First-principles data

Compound, Symmetry, System, lab value, Functional, Remark, Result
tetragonal Sn₄O₅, No. 87, -, -, DFT-PBEsol, -, formation energy -1.05 eV/atom
Ti2PtPd, Cmmm, -, -, MACE-MPA-0 (machine-learned potential), -, lowest ω_opt(Γ) (< 0 if imaginary) 85.35 cm^-1
cubic NiZrF₆, No. 225, (001) in-plane biaxial strain of +1.5%, -, PBE0-1/3, -, volume 16.4 Å³/atom
SrMg4S5, C2/m, -, -, DFT-PBEsol, -, m_h* (harmonic average over directions) 0.497 m0
PdB2O4, C2/c, -, -, SevenNet-l3i5 (machine-learned potential), -, formation energy -1.70 eV/atom
tetragonal Hf₂PdPt₃, No. 99, -, -, DFT-HSE06, -, mean density of states in a window of roughly ±0.2 eV centred on E_F 0.451 states/eV per atom
rhombohedral PbZn₄S₄Te, No. 160, -, -, DFT-PBEsol, without LO-TO splitting, highest optical phonon frequency at Γ 323 cm^-1
rock-salt calcium oxide, No. 225, (111) in-plane biaxial strain of +0.8%, unstrained CaO (Fm-3m): highest zone-centre phonon = 311 cm⁻¹, r²SCAN+D3(BJ)-ATM, without LO-TO splitting, highest optical phonon frequency at Γ 283 cm^-1
orthorhombic NaBiHf₂O₆, No. 44, -, -, DFT (LDA), -, computed minimum direct band gap 3.361 eV
YAgNi, Imma, -, -, r²SCAN+rVV10, -, volume 17.9 Å³/atom
Lu2Ni2GeSi, P-6m2, -, -, DFT-PBEsol, -, mean density of states in a window of roughly ±0.2 eV centred on E_F 0.546 states/eV per atom; VRH shear modulus G 64.31 GPa; modulus of elasticity (Hill average) 163.6 GPa; C11 248.4 GPa; C12 100.4 GPa; C13 86.62 GPa
tetragonal Ba₂HfZrO₆, No. 123, (001) in-plane biaxial strain of -0.8%, -, DFT (LDA), -, computed minimum direct band gap 3.228 eV
orthorhombic NbWSnP, No. 44, -, -, DFT-PBEsol, without LO-TO splitting, highest optical phonon frequency at Γ 373 cm^-1
tetragonal TaNi₂Si₃, No. 115, -, -, DFT (LDA), doubtful: it includes the strain energy of another functional's geometry, formation energy -0.39 eV/atom
trigonal Ag₃AuInSn, No. 156, -, -, DFT-r2SCAN, -, density ρ 10.66 g/cc; avg. NN distance r_NN 2.883 Å; lattice parameter a 4.790 Å; cell length c 5.908 Å; average distance from the Ag site to the atoms in its nearest-neighbour shell 3.084 Å
hexagonal molybdenum diboride, No. 194, -, -, rSCAN, -, mean density of states in a window of roughly ±0.4 eV centred on E_F 0.258 states/eV per atom